Simulation summary

SevenNet-l3i5 (machine-learned potential) run on Cd5S3Se2 (space group I-4m2), +1% uniaxial strain along [001] finished: volume per atom = 27.7 Å^3/atom
r²SCAN+rVV10 run on PdNiP (space group P-62m) finished: volume per atom = 12.3 Å^3/atom
HISS+SOC run on TiPTe (space group Immm) finished: volume per atom = 18.2 Å^3/atom
BEEF-vdW run on Y2S2Se (space group Immm) finished: volume per atom = 28.0 Å^3/atom
HSE06 run on ZrPb (space group Cmcm) finished: volume per atom = 24.5 Å^3/atom
HISS run on NbV2Zn3 (space group C2/m) finished: volume per atom = 14.2 Å^3/atom
HSE06 run on La3ZnCdSn2 (space group Imm2) finished: volume per atom = 30.0 Å^3/atom
PBEsol run on Zr2Cu4ZnAl (space group P-3m1) finished: volume per atom = 14.9 Å^3/atom
MACE-MPA-0 (machine-learned potential) run on MgSc2Ti (space group P4/mmm) (remark: doubtful: it relaxed to a cell whose proportions differ from the given one's by over 8%) finished: volume per atom = 22.0 Å^3/atom
MACE-MPA-0 (machine-learned potential) run on CaSc2B2O7 (space group R32), at 2 GPa finished: volume per atom = 15.5 Å^3/atom
PET-OMat-S+D3(BJ) (machine-learned potential) run on Mg2HgZn2Se5 (space group R3m) finished: volume per atom = 25.2 Å^3/atom
LDA run on PbSnSSe (space group Pmm2) finished: volume per atom = 25.6 Å^3/atom
PBEsol run on CuTaN2 (space group I4_1/amd) finished: volume per atom = 10.9 Å^3/atom [measured: CuTaN2 (R-3m): volume = 12.38 Å³/atom (293 K, diffraction)]
r²SCAN+SOC run on FrGaTe2 (space group P63/mmc) finished: volume per atom = 35.4 Å^3/atom
r²SCAN run on VGe2 (space group Fddd) finished: volume per atom = 14.5 Å^3/atom
PET-OMAD-S+D3(BJ) (machine-learned potential) run on Ca2SnO4 (space group I4/mmm) finished: volume per atom = 13.4 Å^3/atom [measured: Ca2SnO4 (Pbam): volume = 13.02 Å³/atom (diffraction)]
PBEsol run on LiBaAlSb2 (space group I-4m2) finished: volume per atom = 27.1 Å^3/atom
LDA run on AlSiP (space group Cm) finished: volume per atom = 20.1 Å^3/atom
PET-OMAD-S (machine-learned potential) run on MgZn (space group Cmcm) finished: volume per atom = 17.6 Å^3/atom
PET-OMAD-S (machine-learned potential) run on SnZn4Te2Se3 (space group Cm) finished: volume per atom = 26.2 Å^3/atom
HSE06+D3(BJ) run on NSe2O (space group P-1), at 1 GPa finished: volume per atom = 17.9 Å^3/atom
r²SCAN run on Sr3CaCl8 (space group I4/mmm) finished: volume per atom = 27.6 Å^3/atom
HISS+SOC run on Ga3AsSb2 (space group P3m1), at 4 GPa finished: volume per atom = 24.9 Å^3/atom
r²SCAN run on Cs2SrMg2S4 (space group C2/m), +0.8% biaxial strain in the (001) plane finished: volume per atom = 30.2 Å^3/atom
MS-PBEl run on Ba3BPO3 (space group P6_3/mmc) finished: volume per atom = 22.9 Å^3/atom [measured: volume = 22.13 Å³/atom (diffraction)]
r²SCAN run on BaCaAg2Sn2 (space group Imm2) finished: volume per atom = 27.6 Å^3/atom
PBEsol+D3 run on CaMgBiBr (space group R-3m) (remark: doubtful: it relaxed to a cell whose proportions differ from the given one's by over 8%) finished: volume per atom = 29.1 Å^3/atom
AM05 run on PdNiGe (space group P4/nmm) finished: volume per atom = 13.3 Å^3/atom
SevenNet-l3i5+D3(BJ) (machine-learned potential) run on YBiCu2O4 (space group P-3m1), 1 + 1 superlattice finished: volume per atom = 16.2 Å^3/atom
r²SCAN run on BaCdOSe (space group P6_3mc) finished: volume per atom = 25.5 Å^3/atom
optB86b-vdW run on zinc-blende GaSb, +2.4% biaxial strain in the (111) plane finished: volume per atom = 30.3 Å^3/atom
r²SCAN run on Ca10CuAg (space group I4/mmm), -1.2% biaxial strain in the (110) plane finished: volume per atom = 35.5 Å^3/atom